DFT results

Sc3Pb2 [R-3m] / DFT (PBEsol) / bulk modulus B0 55 GPa
MgPtAs [F-43m, cubic] / AM05 / bulk modulus B0 110 GPa
Pt3Pd3Ag3In2Ga [Cmm2] / r2SCAN meta-GGA / bulk modulus B0 149 GPa
HfTiGaC [P-3m1, trigonal] / DFT (PBEsol) / bulk modulus B0 147 GPa
Ba2PtZn [Amm2, orthorhombic] / HSE06 hybrid DFT / bulk modulus B0 14 GPa
Al3GaS6 [P1, triclinic] / PET-OMat-S+D3(BJ) (machine-learned potential) / bulk modulus B0 39 GPa
NiAlGa [Amm2] / PET-OMat-S (machine-learned potential) / bulk modulus B0 105 GPa
TaP4 [C2/c, monoclinic] / PET-MAD-S 1.6 (machine-learned potential) / bulk modulus B0 129 GPa
TiMoSi [Ima2, orthorhombic] / HSE06 hybrid DFT / bulk modulus B0 209 GPa
AuNi2 [I4/mmm, tetragonal] / EAM (force field) / bulk modulus B0 132 GPa
Ta4NbW [C2/m, monoclinic] / PET-MAD-S 1.6 (machine-learned potential) / bulk modulus B0 140 GPa
Cu3TaSe3Te [R3m, rhombohedral] / DFT (PBEsol) / bulk modulus B0 40 GPa
CuNi5B6 [Cm] / DFT (PBEsol) / bulk modulus B0 202 GPa
YTaAs [I4/mmm, tetragonal] / HSEsol / bulk modulus B0 136 GPa
Ti3VC2Ge2 [P3m1, trigonal] / MACE-MPA-0 (machine-learned potential) / bulk modulus B0 170 GPa
Fe2AlSi [P4/mmm, tetragonal] / DFT-LDA / bulk modulus B0 241 GPa
Sr2Ag [Pnnm] / HSE06 hybrid DFT / bulk modulus B0 17 GPa
MgCdAt4 [I41/a] / PET-MAD-S 1.6+D3(BJ) (machine-learned potential) / bulk modulus B0 14 GPa
Mg2HfZn3 [P4/mmm, tetragonal] / PET-MAD-S 1.6 (machine-learned potential) / bulk modulus B0 69 GPa
Ta2ZrCN2 [P3m1] / DFT (PBEsol) / bulk modulus B0 314 GPa
corundum-type Ga2O3 / DFT (PBEsol) / bulk modulus B0 219 GPa [experiment: bulk modulus 220 GPa (powder, synchrotron X-ray diffraction in a diamond-anvil cell)]
SnSi5C6 [C222, orthorhombic] / GFN1-xTB (tight binding) / bulk modulus B0 196 GPa
antiperovskite Sc3InN [Pm-3m, cubic] / PET-OMAD-S (machine-learned potential) / bulk modulus B0 108 GPa
Ga2Al2N3P [Cm, monoclinic] / DFT (PBEsol) / bulk modulus B0 144 GPa